DFT results

Formula  Symmetry  System  measured  Theory  Remark  Result
Ta₂Nb₇  C2/m, #12  at 2 GPa  -  r2SCAN  -  bulk modulus 188 GPa
CsLiTeBr₄Cl₂  C2, #5  -  -  optB88-vdW  -  calculated band gap 2.74 eV
CaNb2S6  C2/m  -  -  HSE06  -  calculated band gap 1.73 eV
VTe₂  P6₃mc, #186  -  VTe2 (C2/m): volume = 24.47 Å³/atom (diffraction)  rev-vdW-DF2  -  volume 25.2 Å³ per atom
Mn₂CoPb₃  Cmmm, #65  same cell size and shape as Mn₂CoSn₃  -  PBEsol+DMFT  -  largest lasting moment of a d shell in the paramagnet 2.525 μB; largest instantaneous moment of a d shell 2.935 μB
CaCo₂Ge₂  I4/mmm, #139  -  -  r2SCAN+rVV10  -  formation energy -0.42 eV per atom
Tl₂SeCl₄Br₂  I4/mmm, #139  biaxial ε_∥ = -1.5%, (001) plane  -  SCAN  -  electron effective mass 0.58 electron masses
CsKMoBr₆  F-43m, #216  -  -  PET-OMat-S (machine-learned potential)  -  formation energy -1.28 eV per atom
Li₂MnSiSe₄  I-42m, #121  biaxial ε_∥ = +2.25%, (001) plane  -  HSE06  -  largest spin moment on one atom 4.529 μB; energy relative to the unstrained cell 4.461 meV/atom; mean in-plane stress, positive in tension 1.334 GPa
Li₂CuAsS₄  Pc, #7  -  -  r2SCAN  -  electron effective mass 0.89 electron masses
Hf2FeIr2NiAl2  P-4m2  -  -  PBEsol  -  density of states within about 0.2 eV of the Fermi level 0.481 states/eV per atom; spin polarisation near the Fermi level 25.36 %; shear modulus (Hill average) 68.66 GPa; Young's modulus (Hill average) 185.7 GPa; elastic constant C11 320.6 GPa; elastic constant C12 121.3 GPa
CaBiSeS  R3m  -  -  HSE06  -  calculated band gap 0.00 eV
Ti₄NiGaN₂  P-6m2, #187  ε_[1-100] = -1%, uniaxial  -  LAK  -  density of states within about 0.2 eV of the Fermi level 0.618 states/eV per atom
Ta₅Nb₄  Fmmm, #69  ε_[010] = -2.25%, uniaxial  -  r2SCAN  -  calculated band gap 0.00 eV
GeCl₂F₂  Fdd2, #43  -  -  HSE06+D3(BJ)  doubtful: it includes the strain energy of another functional's geometry  formation energy -1.76 eV per atom
ZrTeSe₄  C2/m, #12  under biaxial strain of +3% in the (100) plane, other dimensions fixed  -  HSE06+D3  -  calculated smallest direct gap 0.991 eV; hole mass (harmonic mean over directions) 0.215 m_e; energy relative to the unstrained cell 17.51 meV/atom; mean in-plane stress, positive in tension 3.303 GPa
Sc3IrO  R-3c  -  -  PBEsol  -  formation energy -1.71 eV per atom
W₃TaS₆Te₂  Imm2, #44  -  -  MACE-MPA-0 (machine-learned potential)  doubtful: it includes the strain energy of another functional's geometry  formation energy -0.66 eV per atom
Mg4Pd3Cu  R-3m  -  -  LDA  doubtful: it includes the strain energy of another functional's geometry  formation energy -0.55 eV per atom
Fe₇Si  I4/mmm, #139  -  -  PET-OMat-S (machine-learned potential)  -  volume 11.2 Å³ per atom
TaCu2  Immm  -  -  r2SCAN  -  formation energy 0.14 eV per atom
FeVSb₂O₈F₂  P-1, #2  -  -  PBEsol  -  magnetic moment 0.21 μB per atom
Zr₂Si  I4/mmm, #139  -  -  HSE06  doubtful: it includes the strain energy of another functional's geometry  energy relative to the I4/mcm structure 123.5 meV/atom
Tl₂PbBr₄  C2/m, #12  ε_[100] = -2.4%, uniaxial  -  mBEEF  -  electron effective mass 0.35 electron masses